Computed values

r2SCAN predicts that B1 InN (lattice parameters set to HfN values) has a theoretical band-gap energy of 1.19 eV. Measurements on unstrained InN (phase not stated) find a band gap of 0.7 eV (approximate, revised value).
optB88-vdW predicts that BaCa2Sn3O9 in P4/mmm, No. 123 has a formation energy from the elements of -2.42 eV per atom.
PBEsol predicts that zinc-blende CdSe in F-43m (-1% biaxial strain in the (001) plane) has a mh* (harmonic average over directions) of 0.121 mₑ, a strain energy of 0.822 meV per atom and an average in-plane stress (tensile positive) of -0.427 GPa. Measurements on unstrained CdSe (P63mc) find a hole mass of 0.6 m_e (density-of-states).
r2SCAN predicts that cubic KCdF3 in Pm-3m (at 3 GPa) has a V/N of 16.2 A^3/atom. When KCdF3 (Pnma) at ambient pressure is measured, the volume is 16.13 Å³/atom (diffraction).